Relaxed structures from a DFT study of interstitial Pt in CdTe (F-43m)

They can include metastable forms and reference structures, such as a clean host or a free molecule. Learned potentials proposed many of the starting structures, and made any amorphous part.

A periodic cell (Cd27PtTe27, charge +1, net moment 1 μB), relaxed in r2SCAN+rVV10:
55
Lattice="9.7754 0 -9.7754 0 9.7754 -9.7754 9.7754 9.7754 0" pbc="T T T"
Te 14.658 14.741 -18.062
Te 11.394 11.419 -17.97
Te 17.915 17.949 -17.984
Cd 6.56 9.769 -16.265
Cd 9.768 13.003 -16.301
Cd 13.083 16.209 -16.221
Te 14.666 11.532 -14.982
Te 11.365 8.11 -14.751
Te 17.965 14.699 -14.678
Te 14.674 17.908 -14.676
Te 8.179 11.374 -14.633
Te 11.389 14.598 -14.636
Cd 6.532 6.543 -13.052
Cd 12.94 6.505 -13.065
Cd 9.774 9.7 -13.043
Cd 13.059 13.165 -12.957
Pt 13.778 10.539 -12.787
Te 8.143 14.684 -11.481
Te 11.362 4.881 -11.401
Te 8.143 8.113 -11.385
Te 14.422 8.267 -11.433
Te 11.541 11.132 -11.36
Te 4.887 11.403 -11.447
Te 17.938 11.43 -11.413
Te 14.71 14.71 -11.368
Te 11.413 17.926 -11.441
Cd 9.854 13.118 -9.885
Cd 3.277 6.583 -9.792
Cd 6.508 9.796 -9.819
Cd 16.267 13 -9.785
Cd 9.713 6.462 -9.745
Cd 12.96 9.646 -9.38
Te 8.233 11.416 -8.275
Te 4.909 8.165 -8.164
Te 11.458 14.65 -8.201
Te 8.092 4.829 -8.112
Te 14.686 11.388 -8.089
Te 11.281 7.974 -7.963
Cd 6.727 13.272 -6.771
Cd 3.2 9.747 -6.586
Cd 9.771 16.287 -6.628
Cd 3.273 3.279 -6.507
Cd 6.475 6.51 -6.529
Cd 9.732 9.819 -6.492
Te 4.865 4.904 -4.867
Te 8.1 8.147 -4.908
Te 11.407 11.405 -4.912
Cd 6.512 3.252 -3.3
Cd 9.791 6.564 -3.303
Cd 13.038 9.783 -3.293
Cd 6.612 9.875 -3.336
Cd 9.793 13.035 -3.285
Cd 3.253 3.254 -0.056
Cd 6.54 6.631 -0.115
Cd 9.798 9.797 -0.046

A periodic cell (Cd27PtTe27), relaxed in r2SCAN+rVV10:
55
Lattice="9.7754 0 -9.7754 0 9.7754 -9.7754 9.7754 9.7754 0" pbc="T T T"
Te 17.959 17.857 -17.997
Te 11.401 11.366 -17.936
Te 14.662 14.604 -17.924
Cd 6.637 9.684 -16.318
Cd 13.044 16.21 -16.257
Te 11.469 8.084 -14.704
Te 8.167 11.382 -14.695
Te 14.679 11.356 -14.663
Te 17.925 14.643 -14.68
Te 14.674 17.909 -14.715
Te 11.439 14.57 -14.628
Cd 9.813 9.705 -13.154
Cd 6.56 6.556 -13.08
Cd 6.516 12.996 -13.059
Cd 9.787 16.252 -13.072
Cd 13.096 12.966 -12.974
Te 11.4 17.901 -11.457
Te 11.398 4.829 -11.418
Te 8.19 8.148 -11.434
Te 14.653 8.057 -11.396
Te 4.885 11.365 -11.436
Te 11.272 11.391 -11.402
Te 17.917 11.363 -11.441
Te 8.133 14.632 -11.446
Te 14.66 14.754 -11.423
Pt 13.582 12.047 -10.322
Cd 16.251 13.002 -9.869
Cd 9.753 6.464 -9.805
Cd 3.232 6.558 -9.767
Cd 6.543 9.775 -9.812
Cd 3.263 12.994 -9.788
Cd 9.737 13.073 -9.753
Cd 6.509 16.224 -9.792
Cd 13.005 9.552 -9.66
Te 8.114 4.825 -8.203
Te 4.916 8.139 -8.173
Te 11.402 14.661 -8.157
Te 11.344 8.024 -8.08
Te 8.138 11.385 -8.15
Te 14.712 11.434 -8.013
Cd 9.787 3.276 -6.551
Cd 6.53 6.491 -6.558
Cd 3.224 3.293 -6.492
Cd 3.291 9.775 -6.547
Cd 9.743 9.762 -6.513
Cd 6.517 13.004 -6.503
Cd 9.784 16.281 -6.529
Te 4.909 4.867 -4.9
Te 8.13 8.1 -4.895
Te 11.389 11.378 -4.91
Cd 3.271 6.453 -3.253
Cd 13.038 9.761 -3.304
Cd 9.764 13.007 -3.277
Cd 6.487 9.722 -3.233
Cd 9.794 9.774 -0.048

A periodic cell (Cd27PtTe27, charge +2), relaxed in r2SCAN+rVV10 with forces of up to 0.11 eV/Å left:
55
Lattice="9.7754 0 -9.7754 0 9.7754 -9.7754 9.7754 9.7754 0" pbc="T T T"
Te 11.425 11.402 -17.913
Te 14.661 14.68 -17.92
Te 17.905 17.917 -17.944
Cd 13.015 9.774 -16.254
Cd 16.264 13.042 -16.304
Te 11.389 8.116 -14.672
Te 14.655 11.402 -14.673
Te 11.336 14.605 -14.706
Te 17.905 14.66 -14.678
Te 14.557 17.864 -14.717
Te 8.137 11.384 -14.623
Cd 6.6 6.591 -13.075
Cd 12.938 12.974 -13.103
Cd 9.794 9.747 -13.037
Cd 16.242 9.76 -13.038
Cd 3.317 9.905 -12.931
Pt 13.705 16.93 -12.352
Te 14.571 14.614 -11.479
Te 11.334 17.838 -11.474
Te 11.38 4.87 -11.414
Te 14.619 8.124 -11.428
Te 8.152 8.161 -11.385
Te 11.376 11.383 -11.4
Te 17.866 11.422 -11.449
Te 8.127 14.652 -11.377
Te 4.929 11.453 -11.324
Cd 13.016 3.32 -9.758
Cd 9.764 6.506 -9.799
Cd 16.253 6.544 -9.804
Cd 12.992 9.733 -9.8
Cd 9.767 13.032 -9.776
Cd 9.713 0.148 -9.734
Cd 6.529 3.255 -9.714
Cd 3.227 6.603 -9.655
Cd 6.531 9.778 -9.738
Te 11.354 8.134 -8.16
Te 14.594 11.387 -8.177
Te 8.119 4.901 -8.145
Te 4.904 8.169 -8.095
Te 8.154 11.413 -8.117
Te 11.409 14.637 -8.148
Cd 6.554 0.126 -6.57
Cd 9.709 3.223 -6.555
Cd 12.929 6.459 -6.571
Cd 6.489 6.508 -6.48
Cd 9.757 9.763 -6.499
Cd 13.011 13.016 -6.481
Cd 9.771 16.308 -6.54
Te 4.868 4.854 -4.884
Te 8.111 8.142 -4.884
Te 11.403 11.35 -4.855
Cd 9.693 6.441 -3.327
Cd 3.234 6.491 -3.273
Cd 9.773 13.048 -3.276
Cd 6.511 3.289 -3.247

A periodic cell (Cd27PtTe27, charge +3, net moment 1 μB), relaxed in r2SCAN+rVV10 with forces of up to 0.11 eV/Å left:
55
Lattice="9.7754 0 -9.7754 0 9.7754 -9.7754 9.7754 9.7754 0" pbc="T T T"
Te 14.696 14.586 -17.987
Te 11.425 11.386 -17.922
Te 17.925 17.845 -17.929
Cd 13.028 9.766 -16.285
Te 11.41 8.127 -14.661
Te 14.676 11.368 -14.691
Te 17.991 14.587 -14.714
Te 8.177 11.421 -14.645
Te 11.367 14.741 -14.582
Te 14.591 17.921 -14.596
Pt 13.715 15.557 -13.723
Cd 6.679 6.494 -13.138
Cd 13.034 6.524 -13.034
Cd 9.775 9.751 -13.047
Cd 16.269 9.771 -13.031
Cd 13.045 12.908 -13.007
Te 11.411 4.873 -11.413
Te 8.125 8.124 -11.406
Te 14.66 8.124 -11.411
Te 4.906 11.385 -11.41
Te 11.395 11.367 -11.39
Te 17.921 11.386 -11.443
Te 8.146 14.623 -11.409
Te 14.59 14.734 -11.368
Te 11.35 17.961 -11.347
Cd 6.627 3.242 -9.77
Cd 9.796 6.524 -9.809
Cd 6.504 9.789 -9.763
Cd 13.056 9.751 -9.765
Cd 9.768 13.048 -9.757
Cd 9.729 0.042 -9.734
Cd 3.181 6.605 -9.703
Te 8.16 11.373 -8.156
Te 14.659 11.414 -8.169
Te 8.146 4.93 -8.135
Te 4.897 8.145 -8.134
Te 11.395 8.123 -8.132
Te 11.419 14.625 -8.148
Cd 13.143 6.524 -6.677
Cd 6.669 0.094 -6.647
Cd 9.788 3.255 -6.603
Cd 3.271 3.271 -6.497
Cd 0.051 6.511 -6.518
Cd 6.484 6.534 -6.487
Cd 9.765 9.789 -6.492
Cd 6.518 13.028 -6.521
Te 4.882 4.877 -4.88
Te 8.13 8.142 -4.895
Te 11.419 11.382 -4.905
Cd 0.047 3.245 -3.251
Cd 6.498 3.274 -3.265
Cd 3.188 0.048 -3.179
Cd 9.701 6.609 -3.168
Cd 3.244 3.239 -0.044
Cd 6.511 6.507 -0.041

A periodic cell (Cd64PtTe64, charge +2), relaxed in r2SCAN+rVV10:
129
Lattice="-13.0339 0 13.0339 0 13.0339 13.0339 -13.0339 13.0339 0" pbc="T T T"
Cd -13.054 13.114 0.123
Cd -6.315 6.336 0.203
Cd -9.771 9.795 0.158
Cd -9.752 6.542 3.24
Cd -3.254 6.444 3.288
Cd -13.018 9.744 3.29
Cd -6.502 9.76 3.318
Cd -9.754 13.009 3.327
Cd -13.054 16.238 3.261
Te -4.917 4.829 4.9
Te -8.149 8.135 4.897
Te -11.402 11.373 4.899
Te -14.682 14.606 4.895
Cd -6.379 0.107 6.445
Cd -9.775 3.368 6.458
Cd -0.061 6.426 6.473
Cd -13.031 6.513 6.52
Cd -6.502 6.515 6.514
Cd -9.772 9.758 6.537
Cd -3.261 9.76 6.505
Cd -13.037 12.997 6.522
Cd -6.509 13.014 6.536
Cd -16.318 16.236 6.525
Cd -9.804 16.237 6.504
Cd -16.276 9.736 6.554
Te -8.153 4.91 8.142
Te -11.409 8.133 8.145
Te -4.89 8.15 8.137
Te -8.147 11.389 8.146
Te -11.417 14.622 8.147
Te -14.7 17.87 8.15
Te -14.656 11.369 8.158
Te -17.932 14.642 8.24
Cd -9.879 0.526 9.684
Cd -3.236 6.545 9.748
Cd -9.889 19.386 9.68
Cd -13.113 3.37 9.795
Cd -6.505 3.352 9.794
Cd -16.319 6.535 9.811
Cd -9.782 6.531 9.783
Cd -13.02 9.748 9.787
Cd -19.418 9.794 9.805
Cd -6.529 9.759 9.768
Cd -16.241 12.992 9.807
Cd -9.79 12.994 9.77
Cd -3.272 12.989 9.757
Cd -13.07 16.23 9.756
Cd -6.537 16.233 9.779
Te -11.421 4.911 11.412
Te -14.662 8.132 11.414
Te -8.15 8.145 11.405
Te -11.413 11.385 11.41
Te -4.899 11.389 11.394
Te -14.667 14.643 11.439
Te -8.16 14.62 11.402
Te -21.165 14.772 11.45
Te -11.454 17.848 11.413
Te -17.888 17.972 11.413
Te -14.635 21.214 11.371
Te -17.885 11.407 11.464
Cd -6.522 6.529 13.037
Cd -9.794 9.752 13.029
Cd -3.282 9.752 12.999
Cd -19.588 13.028 13.014
Cd -13.025 13.009 13.046
Cd -6.528 13.001 13.029
Cd -9.787 16.238 13.017
Cd -3.226 16.199 13.041
Cd -16.305 16.294 13.035
Cd -13.071 19.529 12.985
Cd -9.778 3.36 13.076
Cd -13.05 6.512 13.065
Cd -16.239 9.756 13.066
Te -17.963 14.674 14.638
Te -11.429 21.152 14.633
Te -14.629 24.376 14.633
Te -14.668 4.836 14.659
Te -11.424 8.146 14.674
Te -17.879 8.153 14.721
Te -21.145 11.413 14.717
Te -14.663 11.411 14.69
Te -8.166 11.385 14.655
Te -11.411 14.649 14.678
Te -4.893 14.603 14.677
Te -24.364 14.652 14.68
Te -14.673 17.932 14.653
Te -8.168 17.855 14.686
Te -21.179 17.977 14.712
Te -17.92 21.187 14.669
Cd -9.817 6.541 16.332
Cd -13.063 9.749 16.302
Cd -6.565 9.745 16.273
Cd -16.333 13.048 16.26
Cd -9.816 12.974 16.277
Cd -6.537 16.209 16.324
Cd -19.563 16.297 16.296
Cd -13.05 16.292 16.274
Cd -16.304 19.541 16.292
Cd -16.287 26 16.293
Te -14.684 8.11 17.92
Te -17.908 11.412 17.93
Te -11.449 11.393 17.931
Te -21.156 14.65 17.939
Te -14.713 14.689 17.882
Te -24.45 17.87 17.907
Te -17.942 17.933 17.926
Te -11.426 17.969 17.857
Te -14.672 21.164 17.924
Te -17.946 24.367 17.948
Te -8.214 14.598 17.967
Te -21.226 21.213 17.963
Cd -13.106 13.038 19.491
Cd -16.318 16.296 19.547
Cd -19.614 19.528 19.528
Cd -9.865 9.764 19.582
Te -11.581 14.867 21.024
Te -24.496 21.081 21.136
Te -14.665 11.399 21.154
Te -17.91 14.649 21.186
Te -21.179 17.85 21.156
Te -14.729 17.974 21.164
Te -17.972 21.149 21.181
Te -21.478 24.455 21.418
Cd -13.021 9.758 22.727
Pt -22.078 23.028 23.569
Te -24.233 24.457 24.155
Te -14.61 14.591 24.401
Te -17.898 17.843 24.433
Te -21.182 20.842 24.457

A periodic cell (Cd64PtTe64), relaxed in r2SCAN+rVV10:
129
Lattice="-13.0339 0 13.0339 0 13.0339 13.0339 -13.0339 13.0339 0" pbc="T T T"
Cd -0.005 0.009 0.007
Cd -3.249 3.251 0.001
Cd -9.802 9.811 0.031
Cd -3.247 0.004 3.247
Cd -0.001 3.252 3.25
Cd -9.771 6.518 3.254
Cd -13.035 9.776 3.262
Cd -9.775 13.039 3.264
Te -4.883 4.883 4.881
Te -8.14 8.142 4.885
Te -11.401 11.402 4.888
Te -14.66 14.661 4.888
Cd -9.77 3.255 6.516
Cd -13.023 6.51 6.512
Cd -6.51 6.513 6.511
Cd -0.001 6.455 6.452
Cd -16.261 9.763 6.513
Cd -9.771 9.772 6.513
Cd -3.252 9.773 6.518
Cd -13.031 13.03 6.514
Cd -6.511 13.024 6.512
Cd -16.29 16.291 6.517
Cd -9.766 16.266 6.516
Te -8.139 4.886 8.14
Te -11.399 8.142 8.143
Te -4.883 8.141 8.142
Te -14.656 11.404 8.147
Te -8.142 11.399 8.143
Te -17.918 14.655 8.142
Te -11.406 14.656 8.148
Te -14.656 17.918 8.144
Cd -19.509 9.763 9.749
Cd -9.803 0.027 9.802
Cd -13.035 3.262 9.773
Cd -6.516 3.255 9.77
Cd -16.263 6.517 9.765
Cd -9.771 6.512 9.771
Cd -3.252 6.518 9.772
Cd -13.027 9.772 9.771
Cd -6.512 9.772 9.772
Cd -0.019 9.806 9.803
Cd -16.292 13.027 9.776
Cd -9.772 13.028 9.773
Cd -3.259 13.035 9.775
Cd -13.024 16.294 9.778
Cd -6.511 16.261 9.767
Cd -9.752 19.51 9.76
Te -11.401 4.886 11.402
Te -14.655 8.148 11.406
Te -8.142 8.141 11.399
Te -17.933 11.4 11.395
Te -11.402 11.401 11.402
Te -4.884 11.401 11.402
Te -21.176 14.671 11.411
Te -14.657 14.659 11.399
Te -8.147 14.655 11.406
Te -17.913 17.914 11.394
Te -11.397 17.934 11.399
Te -14.668 21.178 11.411
Cd -9.773 3.261 13.034
Cd -13.03 6.513 13.029
Cd -6.51 6.51 13.022
Cd -16.294 9.779 13.022
Cd -9.771 9.771 13.027
Cd -3.257 9.775 13.034
Cd -19.552 13.035 13.033
Cd -13.032 13.031 13.031
Cd -6.513 13.03 13.03
Cd -16.286 16.29 13.03
Cd -9.779 16.293 13.025
Cd -13.03 19.557 13.034
Te -14.66 4.888 14.661
Te -17.918 8.146 14.653
Te -11.405 8.146 14.654
Te -21.175 11.417 14.677
Te -14.66 11.398 14.658
Te -8.145 11.403 14.655
Te -24.433 14.665 14.663
Te -17.915 14.661 14.66
Te -11.399 14.657 14.659
Te -4.888 14.661 14.66
Te -21.164 17.911 14.653
Te -14.656 17.917 14.659
Te -8.145 17.92 14.653
Te -17.909 21.163 14.65
Te -11.41 21.18 14.673
Te -14.661 24.435 14.662
Cd -16.29 6.521 16.288
Cd -9.764 6.513 16.26
Cd -19.548 9.773 16.289
Cd -13.024 9.779 16.291
Cd -6.509 9.762 16.258
Cd -16.286 13.032 16.288
Cd -9.777 13.024 16.292
Cd -19.535 16.296 16.297
Cd -13.03 16.287 16.288
Cd -6.519 16.291 16.288
Cd -16.293 19.536 16.295
Te -14.656 8.146 17.917
Te -17.913 11.397 17.916
Te -11.395 11.393 17.931
Te -21.166 14.657 17.916
Te -14.656 14.658 17.919
Te -8.143 14.656 17.918
Te -24.404 17.896 17.895
Te -17.932 17.933 17.936
Te -11.395 17.914 17.915
Te -21.16 21.162 17.879
Te -14.652 21.165 17.912
Te -17.89 24.401 17.89
Cd -6.449 13.03 19.481
Cd -16.293 16.293 19.538
Cd -22.782 22.78 19.504
Cd -13.028 13.03 19.553
Cd -19.575 19.574 19.58
Te -14.67 11.413 21.179
Te -17.912 14.652 21.168
Te -11.412 14.673 21.177
Te -21.166 17.883 21.171
Te -14.655 17.914 21.168
Te -24.526 21.194 21.188
Te -17.883 21.169 21.168
Te -21.196 24.527 21.184
Pt -22.113 22.108 22.12
Te -14.662 14.664 24.434
Te -17.894 17.896 24.404
Te -21.188 21.201 24.531
Te -24.449 24.454 24.453
Cd -19.488 19.489 26.064

A periodic cell (Cd64PtTe64, charge +1, net moment 1 μB), relaxed in r2SCAN+rVV10:
129
Lattice="-13.0339 0 13.0339 0 13.0339 13.0339 -13.0339 13.0339 0" pbc="T T T"
Cd -0.036 0.03 0.036
Cd -3.259 3.254 0.012
Cd -9.83 9.838 0.058
Cd -3.268 0.011 3.268
Cd -0.014 3.254 3.259
Cd -9.77 6.528 3.261
Cd -3.264 6.516 3.263
Cd -13.041 9.789 3.269
Cd -6.525 9.78 3.269
Cd -9.787 13.045 3.276
Te -4.892 4.883 4.892
Te -8.145 8.148 4.89
Te -11.408 11.407 4.895
Te -14.669 14.666 4.899
Cd -6.448 0.025 6.442
Cd -9.78 3.275 6.524
Cd -13.019 6.52 6.509
Cd -6.518 6.519 6.516
Cd -16.249 9.769 6.512
Cd -9.775 9.778 6.518
Cd -3.27 9.781 6.525
Cd -13.037 13.032 6.52
Cd -6.515 13.026 6.514
Cd -16.291 16.298 6.528
Cd -9.769 16.256 6.519
Te -8.148 4.896 8.145
Te -11.4 8.146 8.142
Te -4.891 8.147 8.144
Te -8.143 11.403 8.141
Te -11.407 14.655 8.15
Te -14.644 17.944 8.143
Te -14.661 11.406 8.156
Te -17.931 14.658 8.162
Cd -19.451 9.761 9.706
Cd -9.844 0.068 9.841
Cd -13.045 3.269 9.784
Cd -6.526 3.276 9.778
Cd -16.242 6.507 9.772
Cd -9.778 6.522 9.775
Cd -3.26 6.528 9.768
Cd -13.022 9.773 9.77
Cd -6.519 9.777 9.774
Cd -0.055 9.836 9.828
Cd -16.297 13.021 9.784
Cd -9.772 13.025 9.77
Cd -3.275 13.044 9.786
Cd -13.036 16.287 9.765
Cd -6.519 16.255 9.768
Cd -9.777 19.453 9.771
Te -11.406 4.892 11.4
Te -14.651 8.15 11.405
Te -8.145 8.146 11.398
Te -17.944 11.392 11.408
Te -11.402 11.405 11.398
Te -4.896 11.404 11.406
Te -21.179 14.684 11.418
Te -14.666 14.664 11.398
Te -8.15 14.654 11.406
Te -17.911 17.923 11.394
Te -11.419 17.92 11.421
Te -14.678 21.183 11.415
Cd -9.788 3.271 13.042
Cd -19.452 6.458 13.036
Cd -13.034 6.511 13.033
Cd -6.511 6.521 13.017
Cd -16.277 9.778 13.027
Cd -9.773 9.774 13.02
Cd -3.268 9.787 13.041
Cd -19.564 13.042 13.04
Cd -13.025 13.04 13.021
Cd -6.52 13.03 13.035
Cd -16.29 16.296 13.029
Cd -9.766 16.283 13.037
Cd -13.045 19.572 13.045
Te -21.16 17.915 14.646
Te -8.145 17.944 14.644
Te -14.67 4.893 14.669
Te -11.405 8.15 14.65
Te -17.921 8.161 14.66
Te -21.18 11.423 14.684
Te -14.656 11.414 14.655
Te -8.156 11.404 14.659
Te -24.441 14.671 14.673
Te -17.915 14.662 14.653
Te -11.401 14.661 14.665
Te -4.899 14.665 14.668
Te -14.659 17.919 14.659
Te -17.912 21.167 14.653
Te -11.417 21.184 14.68
Te -14.68 24.443 14.68
Cd -9.774 6.505 16.24
Cd -6.513 9.769 16.248
Cd -13.026 9.78 16.276
Cd -16.289 13.038 16.288
Cd -9.786 13.019 16.294
Cd -19.542 16.291 16.289
Cd -13.031 16.295 16.289
Cd -6.527 16.298 16.29
Cd -16.294 19.541 16.293
Te -14.662 8.165 17.919
Te -17.915 11.405 17.914
Te -11.402 11.388 17.945
Te -21.167 14.659 17.917
Te -14.654 14.66 17.914
Te -8.164 14.66 17.926
Te -24.396 17.898 17.897
Te -17.924 17.919 17.924
Te -11.396 17.922 17.91
Te -21.149 21.141 17.869
Te -14.654 21.168 17.911
Te -17.912 24.397 17.912
Cd -13.038 6.463 19.45
Cd -9.706 9.749 19.454
Cd -16.29 16.289 19.541
Cd -13.039 13.037 19.56
Cd -19.561 19.545 19.562
Te -14.682 11.421 21.18
Te -17.917 14.658 21.167
Te -11.421 14.683 21.175
Te -21.17 17.886 21.17
Te -14.648 17.915 21.158
Te -17.87 21.144 21.15
Te -24.504 21.222 21.217
Te -21.233 24.507 21.229
Pt -22.141 22.107 22.156
Te -14.674 14.67 24.441
Te -17.897 17.897 24.395
Te -21.218 21.222 24.51
Te -24.477 24.474 24.477

A periodic cell (Cd64PtTe64, charge +2), relaxed in r2SCAN+rVV10:
129
Lattice="-13.0339 0 13.0339 0 13.0339 13.0339 -13.0339 13.0339 0" pbc="T T T"
Cd -3.267 3.295 0.027
Cd -6.518 6.524 0.009
Cd -9.777 9.774 0.015
Cd -13.031 13.035 0.023
Cd -3.329 6.533 3.209
Cd -3.259 0.012 3.266
Cd -6.512 3.281 3.26
Cd -13.037 9.786 3.264
Cd -6.575 9.782 3.252
Cd -9.791 13.046 3.263
Cd -13.038 16.288 3.27
Te -4.879 4.903 4.906
Te -8.17 8.149 4.892
Te -11.411 11.413 4.888
Te -14.664 14.664 4.895
Cd -9.809 3.279 6.535
Cd -13.042 6.547 6.516
Cd -6.556 6.519 6.505
Cd -16.292 9.788 6.524
Cd -9.793 9.793 6.518
Cd -3.38 9.856 6.538
Cd -19.538 13.03 6.532
Cd -13.035 13.038 6.523
Cd -6.566 13.052 6.511
Cd -16.292 16.283 6.522
Cd -9.77 16.286 6.537
Cd -12.969 19.476 6.596
Te -4.89 8.133 8.133
Te -11.409 8.158 8.148
Te -14.668 11.414 8.15
Te -8.155 11.409 8.148
Te -8.163 4.894 8.155
Te -17.929 14.673 8.154
Te -11.405 14.66 8.152
Te -14.673 17.9 8.172
Cd -13.021 3.293 9.761
Cd -6.531 3.267 9.777
Cd -16.295 6.535 9.779
Cd -9.78 6.549 9.776
Cd -19.532 9.772 9.799
Cd -13.038 9.792 9.769
Cd -6.516 9.799 9.759
Cd -16.296 13.042 9.773
Cd -9.779 13.043 9.779
Cd -13.021 16.281 9.791
Cd -6.527 16.316 9.796
Cd -9.741 19.523 9.821
Cd -16.29 19.553 9.784
Cd -12.984 22.757 9.844
Te -11.4 4.905 11.405
Te -14.661 8.154 11.401
Te -8.14 8.174 11.406
Te -17.925 11.421 11.41
Te -11.407 11.411 11.405
Te -4.86 11.42 11.374
Te -21.201 14.671 11.396
Te -14.68 14.676 11.404
Te -8.149 14.662 11.413
Te -17.939 17.935 11.4
Te -11.411 17.916 11.422
Te -14.68 21.176 11.424
Cd -9.78 3.272 13.034
Cd -13.045 6.53 13.019
Cd -6.522 6.538 13.035
Cd -16.289 9.79 13.007
Cd -9.783 9.799 13.03
Cd -3.256 9.801 13.047
Cd -19.57 13.048 13.024
Cd -13.049 13.044 13.002
Cd -6.518 13.052 13.036
Cd -16.309 16.307 13.027
Cd -9.767 16.311 13.039
Cd -13.033 19.559 13.044
Te -14.676 11.425 14.644
Te -17.941 14.673 14.649
Te -14.698 17.951 14.649
Te -14.653 4.916 14.691
Te -11.403 8.138 14.674
Te -17.938 8.193 14.655
Te -21.198 11.424 14.657
Te -8.175 11.417 14.694
Te -24.442 14.679 14.663
Te -11.458 14.694 14.651
Te -4.891 14.667 14.67
Te -21.186 17.938 14.658
Te -8.146 17.927 14.676
Te -17.938 21.211 14.656
Te -11.414 21.184 14.668
Te -14.666 24.449 14.674
Cd -12.978 9.853 16.205
Cd -9.748 13.185 16.24
Cd -6.512 9.798 16.31
Cd -16.322 13.031 16.269
Cd -19.558 16.307 16.284
Cd -13.052 16.367 16.278
Cd -22.796 19.552 16.314
Cd -16.303 19.593 16.288
Cd -9.791 19.561 16.292
Te -17.979 11.434 17.895
Te -21.193 14.684 17.907
Te -14.745 14.742 17.864
Te -24.423 17.908 17.923
Te -11.415 17.933 17.93
Te -17.948 17.96 17.898
Te -21.172 21.184 17.926
Te -14.67 21.194 17.922
Te -17.918 24.448 17.928
Te -14.605 8.1 17.986
Te -11.346 11.388 18.017
Te -8.139 14.686 17.963
Pt -13.72 10.419 18.879
Cd -13.139 13.19 19.48
Cd -16.325 16.381 19.55
Cd -19.547 19.568 19.567
Cd -22.744 22.757 19.641
Te -17.949 14.7 21.137
Te -14.618 11.375 21.243
Te -11.437 14.633 21.168
Te -21.173 17.921 21.182
Te -14.663 17.939 21.184
Te -24.41 21.144 21.228
Te -17.919 21.188 21.186
Te -21.157 24.446 21.216
Cd -9.787 13.029 22.814
Cd -16.349 13.206 22.85
Te -17.917 17.93 24.446
Te -14.632 14.703 24.464
Te -21.172 21.184 24.458
Te -24.434 24.443 24.461

A periodic cell (Cd27PtTe27, charge +2), relaxed in r2SCAN+rVV10 with forces of up to 0.11 eV/Å left:
55
Lattice="9.7754 0 -9.7754 0 9.7754 -9.7754 9.7754 9.7754 0" pbc="T T T"
Te 11.404 11.249 -17.883
Te 14.673 14.526 -17.897
Te 17.884 17.789 -17.858
Cd 9.793 12.88 -16.239
Cd 9.7 6.481 -16.126
Cd 16.223 12.967 -16.148
Te 14.133 18.291 -15.166
Te 11.415 8.034 -14.563
Te 14.668 11.205 -14.624
Te 8.078 11.25 -14.635
Te 11.394 14.513 -14.612
Te 17.747 14.621 -14.402
Cd 6.325 8.25 -13.398
Cd 9.982 9.907 -13.065
Cd 13.158 12.966 -13.063
Cd 6.503 12.967 -13.009
Cd 9.77 16.19 -13.018
Cd 19.456 12.947 -12.906
Pt 7.296 6.114 -12.242
Te 14.901 14.647 -11.56
Te 11.429 4.739 -11.369
Te 4.863 11.282 -11.425
Te 8.12 14.581 -11.395
Te 11.44 17.778 -11.407
Te 14.652 8.051 -11.35
Te 17.949 11.201 -11.322
Te 11.475 11.471 -11.322
Te 8.293 8.265 -11.201
Cd 3.403 6.479 -9.819
Cd 13.02 9.692 -9.766
Cd 16.374 12.976 -9.827
Cd 6.496 16.195 -9.752
Cd 9.794 6.279 -9.716
Cd 3.257 12.901 -9.718
Cd 9.786 13.088 -9.714
Cd 9.821 19.355 -9.708
Cd 6.428 9.914 -9.554
Te 14.567 11.512 -8.272
Te 11.325 8.076 -8.188
Te 8.153 4.733 -8.068
Te 4.954 8.034 -8.099
Te 11.403 14.739 -8.112
Te 8.185 11.457 -8.043
Cd 16.271 9.899 -6.778
Cd 12.881 6.275 -6.628
Cd 3.246 9.64 -6.495
Cd 9.747 9.691 -6.492
Cd 12.982 13.054 -6.503
Cd 6.557 6.404 -6.447
Te 4.882 4.796 -4.856
Te 8.168 8.043 -4.859
Te 11.249 11.481 -4.925
Cd 3.292 6.402 -3.178
Cd 6.542 9.637 -3.203
Cd 12.779 9.877 -3.229
